Simulation summary

CsNb3Sn5 [No. 191]
functional: r2SCAN+rVV10
net magnetization: 0.00 Bohr magnetons per atom

Zr9Au4C6 [No. 139]
functional: DFT (r2SCAN)
remark: the magnetic order is undecided
net magnetization: 0.00 Bohr magnetons per atom

Sc8CN3 [No. 166]
functional: DFT (r2SCAN)
net magnetization: 0.00 Bohr magnetons per atom

Hf3Ta2Si6S [No. 59]
functional: DFT (r2SCAN)
net magnetization: 0.00 Bohr magnetons per atom

NaCaLaWO6 [P21]
functional: DFT (r2SCAN)
net magnetization: 0.00 Bohr magnetons per atom

Nb2PtS6 [No. 164]
functional: DFT (r2SCAN)
remark: the magnetic order is undecided
net magnetization: 0.17 Bohr magnetons per atom

CaPbO3 [No. 161]
functional: hybrid DFT (HSE06)
net magnetization: 0.00 Bohr magnetons per atom

Na7O3(OH) [No. 129]
functional: r2SCAN+rVV10
net magnetization: 0.00 Bohr magnetons per atom

ScNbFeAl3 [R-3m]
functional: DFT (r2SCAN)
net magnetization: 0.35 Bohr magnetons per atom

LaNi7Pt56 [Fm-3m]
functional: DFT (r2SCAN)
net magnetization: 0.32 Bohr magnetons per atom

Ga5Al(BO3)6 [No. 147]
functional: DFT (r2SCAN)
net magnetization: 0.00 Bohr magnetons per atom

Ta2GaAl [No. 99]
functional: DFT (r2SCAN)
net magnetization: 0.00 Bohr magnetons per atom

NiCr3Ru4(BO3)8 [P1]
functional: DFT (r2SCAN)
remark: the magnetic order is undecided
net magnetization: 0.10 Bohr magnetons per atom

CaPm31N31S [No. 1]
functional: HSEsol
remark: 4f moments left out
net magnetization: 0.00 Bohr magnetons per atom

Hf5InSb3 [No. 193]
functional: DFT (r2SCAN)
net magnetization: 0.00 Bohr magnetons per atom

Zr2SiO6 [No. 88]
functional: DFT (r2SCAN)
net magnetization: 0.00 Bohr magnetons per atom

TiSn2 [No. 70]
functional: r2SCAN+rVV10
net magnetization: 0.00 Bohr magnetons per atom

Li6O(AsO4)Cl [F-43m]
functional: DFT (r2SCAN)
net magnetization: 0.00 Bohr magnetons per atom

ZnInAlO4 [No. 63]
functional: hybrid DFT (HSE06)
net magnetization: 0.00 Bohr magnetons per atom

BiMg2VO6 [No. 63]
functional: r2SCAN+rVV10
net magnetization: 0.00 Bohr magnetons per atom

Na2CaAl2SiO4(PO4)2 [No. 73]
functional: DFT (r2SCAN)
net magnetization: 0.00 Bohr magnetons per atom

Ni2SbTe [No. 164]
functional: DFT (r2SCAN)
net magnetization: 0.00 Bohr magnetons per atom

SrCaRh4 [No. 164]
functional: DFT (r2SCAN)
net magnetization: 0.00 Bohr magnetons per atom

Mo2O3 [No. 60]
functional: hybrid DFT (HSE06)
net magnetization: 0.00 Bohr magnetons per atom

Na2BiScTe4 [No. 10]
functional: r2SCAN+rVV10
net magnetization: 0.00 Bohr magnetons per atom

Ba3O(TeO3)2 [No. 13]
functional: DFT (r2SCAN)
net magnetization: 0.00 Bohr magnetons per atom

Cu2Sb-type MnAlGe [P4/nmm]
functional: revTPSS
net magnetization: 0.67 Bohr magnetons per atom
measured: saturation moment per atom = 0.567 μB (Cu2Sb type)

L10 FePd [No. 123]
functional: DFT (r2SCAN)
net magnetization: 1.75 Bohr magnetons per atom
measured: Fe0.5Pd0.5 (alloy, Fm-3m): saturation moment per atom = 1.604 μB

TiSn2O6 [No. 60]
functional: hybrid DFT (HSE06)
net magnetization: 0.00 Bohr magnetons per atom

Zr5TiGeN2Te [No. 59]
functional: DFT (PBEsol)
net magnetization: 0.00 Bohr magnetons per atom

Na2Sr4(O2)5 [No. 12]
functional: DFT (r2SCAN)
net magnetization: 0.00 Bohr magnetons per atom

Ag3Ge2Si3P6 [No. 217]
functional: DFT (r2SCAN)
net magnetization: 0.00 Bohr magnetons per atom